PBEsol predicts that RbBaSrO6Br (#160) has a bulk modulus of 54 GPa.
AFQMC predicts that Na4HF3 (Pm-3m) has a bulk modulus of 43 GPa.
PET-OMat-S (machine-learned potential) gives NiCuZnAl (#216) a bulk modulus of 135 GPa.
MACE-MPA-0 (machine-learned potential) predicts that MgCuZn2Se4 (#121) has a bulk modulus of 49 GPa.
PBEsol gives CsRbMg2Sb2 (#99) a bulk modulus of 20 GPa.
PBEsol predicts that Zn3TaVO8 (#36) has a bulk modulus of 118 GPa.
r²SCAN gives rock-salt scandium(III) nitride a bulk modulus of 213 GPa. Measurements on it find a bulk modulus of 221 GPa (powder, synchrotron XRD in a diamond anvil cell to 53.9 GPa).
MACE-MPA-0 (machine-learned potential) gives ScCu4ZnAl2 (#123) a bulk modulus of 105 GPa.